Calculated properties

wurtz-stannite CdAg<sub>2</sub>GeS<sub>4</sub> by derived from a search for surface states (r2SCAN) (remark: may differ on a face or cut of like energy) => share of the crystal's semilocal gap that the face keeps 100 %
perovskite RhLaO<sub>3</sub> by HSE => computed band gap 2.14 eV; vs expt.: band gap 1.35 eV
MnBi<sub>8</sub>Lu<sub>7</sub>O<sub>32</sub> (#5) by B3LYP => volume 13.6 Å³ per atom
FeZr<sub>26</sub>P<sub>27</sub> (#225) by GGA-PBEsol => largest atomic moment 2.74 μB, magnetisation 0.04 T, size of the spin polarisation at Fermi level 8 %, lead of parallel spins over the best other order 18 meV per magnetic atom
fergusonite NbDyO<sub>4</sub> by HSE (remark: 4f levels left out) => computed least direct gap 5.43 eV, computed band gap with spin-orbit coupling 5.27 eV; vs expt.: band gap 4.9 eV (monoclinic fergusonite, powder, 300 K, diffuse reflectance), optical gap 4.93 eV (from a fit with excitons, not a Tauc plot, at room temperature, by diffuse reflectance, on a powder)
Na2Ni3O5 (P-1), (10-2) surface by r2SCAN+U+rVV10 => surface energy 1.25 J/m²
Cu2InBSe4 (I-4) by GGA-PBEsol => shear modulus 31 GPa, Young's modulus 83 GPa
MoO<sub>2</sub>Br<sub>2</sub> (#9) by the RPA on parting layers (on PBEsol's orbitals, with r2SCAN+D4's spacing and relaxation) => exfoliation energy by the RPA 11.6 meV/Å²